Experimentally, Sn (I41/amd) has a volume of 27.06 Å³/atom (298 K, diffraction).
Task: estimate the WC result for bcc Sn (space group Im-3m, cubic).
Answer: volume 26.3 Å3/atom

Q: What does DFT (PBEsol) give for Zr<sub>3</sub>TiCo<sub>4</sub>Ge<sub>4</sub> (space group Pm, monoclinic) (under uniaxial strain of +0.8% in the [100] direction)?
A: The volume is 14.7 Å3/atom.